Computed values

Crystal, Symmetry, Case, Functional, Remark, Result, experimental value
(100)-oriented Ge4Si surface, C2/m, "H-passivated thin film, t = 11.5 Å", PBEsol, -, ionization potential 4.6 eV, -
PtPdSe2S2, Pc, "isolated sheet, 1-layer-thick film", GLLB-SC, -, calculated band gap 2.2 eV, -
(100)-oriented alpha-NbPd3 surface, -, 7.8 Å thick, PBE, doubtful: it includes the strain energy of another functional's geometry, surface energy 2.0 J/m², -
MnFeNi6, Fm-3m, -, PBEsol, -, density of states within about 0.4 eV of the Fermi level 0.882 states/eV per atom; spin polarisation near the Fermi level -21.14 %; largest spin moment on one atom 3.135 μB, -
SnGeSb4Te8, P2/m, "isolated sheet, 1-layer-thick film", rev-vdW-DF2, -, calculated smallest direct gap 0.782 eV, -
TaSnS2Se2, Pm, "sheet, 2 layers", PBE, -, density of states within about 0.2 eV of the Fermi level 0.402 states/eV per atom, -
Heusler NbNi2Al, -, "molybdenum dopant on a niobium site (Mo_Nb), on 1 of 8 sublattice sites", PBEsol, -, density of states within about 0.4 eV of the Fermi level 0.697 states/eV per atom, -
BaPt5, P6/mmm, under -1.5% of biaxial strain in the (0001) plane, PBE, -, lattice constant a 5.520 Å; lattice constant c 4.406 Å, "unstrained BaPt5 (P6/mmm): a = 5.51, c = 4.34 Å (quoted from Pearson's handbooks)"